- indium aluminum phosphide (In2Al5P7) (space group R3m, rhombohedral): PBEsol transverse speed of sound in a polycrystal 3.596 km/s, elastic Debye temperature 427.2 K
- nickel sulfide (Ni3S) (space group Cmcm, orthorhombic), keeping the Pd3S lattice: r²SCAN lowest optical phonon at the zone centre (negative if imaginary) -54.84 cm⁻¹
- CuSnF6 (space group P-1), -4.5% uniaxial strain along [010], other dimensions held: HSE06 (remark: without LO-TO splitting) top optical phonon 635 cm-1
- tialite (aluminium titanate): r²SCAN (remark: without LO-TO splitting) top optical phonon 896 cm-1
- barium monosilicide (space group Pnma, orthorhombic): PET-OMat-S (machine-learned potential) volume 31.6 Å³/atom; vs experiment: BaSi (Cmcm): volume 30.97 Å³/atom (diffraction)
- Sn2GeSiO8 (space group Imm2): PBEsol hole mass (harmonic mean over directions) 1.366 m_e, shear modulus (Hill average) 97.64 GPa, Young's modulus (Hill average) 253.3 GPa, Poisson's ratio (Hill average) 0.297, longitudinal speed of sound in a polycrystal 7.390 km/s
- eta-Ti3N2 (space group R-3m, rhombohedral): PET-OMat-S (machine-learned potential) energy of formation -1.52 eV/atom
- Ti-Pt-Zn compound Ti3PtZn2 (space group P4mm, tetragonal): PET-OMat-S (machine-learned potential) lowest optical phonon at the zone centre (negative if imaginary) 95.20 cm⁻¹
- indium gallium nitride (InGa2N3) (space group Imm2, orthorhombic), (100) plane strained biaxially by -1%: PET-MAD-S 1.6 (machine-learned potential) energy relative to the unstrained cell 2.900 meV/atom, mean in-plane stress, positive in tension -3.690 GPa
- SrBrI (space group C2/m): DD-RSH-CAM calculated smallest direct gap 6.519 eV; vs experiment: SrBrI (Pnma): optical gap 5.7 eV (78 K)
- Ag3H2F (space group Immm, orthorhombic), 1.5 GPa: PBEsol+D3(BJ) density of states within about 0.2 eV of the Fermi level 0.089 states/eV per atom
- Y-Pt-Sn compound YPt2Sn (space group Fm-3m, cubic): r²SCAN energy of formation -0.93 eV/atom
- potassium lanthanum zirconium oxide (KLaZr2O6) (space group Imm2, orthorhombic): PBEsol calculated band gap 3.70 eV
- HfPbSe3Te (space group P3m1, trigonal): rVV10 density of states within about 0.2 eV of the Fermi level 0.310 states/eV per atom, shear modulus (Hill average) 11.57 GPa, Young's modulus (Hill average) 31.00 GPa, elastic constant C11 76.63 GPa, elastic constant C12 26.06 GPa, elastic constant C13 17.75 GPa
- Mg-Y-Zn-In compound MgYZn2In (space group F222, orthorhombic): PET-OMat-S (machine-learned potential) volume 21.3 Å³/atom
- NbCoMo4 (space group Cmm2), +1.6% biaxial strain in the (001) plane: HISS density of states within about 0.2 eV of the Fermi level 0.427 states/eV per atom, energy relative to the unstrained cell 9.558 meV/atom, mean in-plane stress, positive in tension 5.825 GPa